DFT results

Calculations on the (101) surface of RhCu4Zn5 (space group P4/mmm) (8.7 Å film) with vdW-DF-cx yield an E_vac − E_F of 3.98 eV.
With rVV10, we obtain for MoSSe (space group R3m) a hole conductivity effective mass (directional harmonic mean) of 0.904 m_e.
Calculations on a neutral W vacancy (site 1 of 3) in W3Nb2TaC3 (space group P3m1) (relative to the pure elements, supercell of 36 atoms) with PET-OMAD-S (machine-learned potential) yield a formation enthalpy of 3.51 eV.
With r²SCAN, we obtain for Sr4Sn2Sb3P (space group Cm) an alloy formation enthalpy from the Cmc21 parent compounds Sr2SnSb2 and Sr2SnP2 of 29.11 meV per atom.
In the lab, Cu3Pd (P4/mmm) shows a volume of 12.50 Å³/atom (diffraction). With GGA-PBEsol, we obtain for Cu3Pd (space group I4/mmm) a V/N of 12.2 A^3/atom.
With GGA-PBEsol, we obtain for a Si-on-Al substitution in Al2CuPt2MnTi2 (space group P-4m2) (1 of 8 replaced) an average DOS within approximately ±0.4 eV of the Fermi level of 0.641 states/eV per atom.
Calculations on Au7CuAl2 (space group I4/mmm) with PET-OMAD-S (machine-learned potential) (remark: doubtful: it relaxed to a cell whose proportions differ from the given one's by over 8%; without LO-TO splitting) yield a highest phonon wavenumber at q = 0 (without LO–TO splitting) of 323 cm^-1.
As measured, bulk SiTe (amorphous) has an optical gap of 1.24 eV (mobility edge to mobility edge transition, pump-probe reflectivity). With r2SCAN+D3(BJ), we obtain for a 2D sheet of SiTe (space group C2) (1 monolayer) a calculated band gap of 0.79 eV.
Calculations on the (101) surface of MoCuAl4 (space group P4/mmm) (16.9 Å film) with r²SCAN yield a calculated band gap of 0.00 eV.
Calculations on Zn5MnHf6(001) (space group Immm) (6.8 Å slab) with GGA-PBEsol yield an average DOS within approximately ±0.2 eV of the Fermi level of 1.111 states/eV per atom.
With evGW@r2SCAN, we obtain for a Se-on-Ga substitution in hexagonal GaYO3 (space group P6_3cm) (1 of 6 replaced) a calculated widest DOS gap near the Fermi level E_F of 2.567 eV and a calculated electronic gap between occupied and empty levels of 2.567 eV.
With TPSS, we obtain for Zr2Pd3CoSi4 (space group C222) (remark: doubtful: it includes the strain energy of another functional's geometry) a ΔH_f of -0.80 eV atom⁻¹.
Calculations on NiCaSi2 (space group P6_3/mmc) with SevenNet-0 (machine-learned potential) yield a ΔH_f of -0.59 eV atom⁻¹.
Calculations on Au7Pd5 (space group C2/m) with EAM (force field) yield a V/N of 16.1 A^3/atom.
Calculations on a neutral Al vacancy (site 7 of 7) in ordered In0.125Al0.875P0.25As0.75 (space group R3m) (48 atoms/cell) with r²SCAN yield an average outward movement of the atoms coordinating the defect site of -0.144 angstrom and a greatest distance moved by any host atom of 0.155 angstrom.
Calculations on a (010) thin film of Mo4Nb (~9 Å thick ({110} of the parent cubic lattice), outermost Mo replaced by Re) with LDA yield a calculated band gap of 0.00 eV.